Sc$_4$ZnGa$_3$ [R-3m, no. 166] by r²SCAN → net magnetic moment μ 0.00 Bohr magnetons per atom
Ce$_4$Rh$_{12}$Si [Im-3m, no. 229], (111) slab by r²SCAN → surface energy γ 1.83 J/m^2
cinnabar-type HgO by r²SCAN+rVV10 → atomic volume 16.0 Å³/atom; vs lab value: HgO (Imm2): volume = 16.13 Å³/atom (diffraction)
NaGeTaO5 [C2/c] by r²SCAN → ρ$_{calc}$ 5.76 g/cm³, formation energy with respect to competing phases -4 meV/atom, E$_{coh}$ 5.86 eV per atom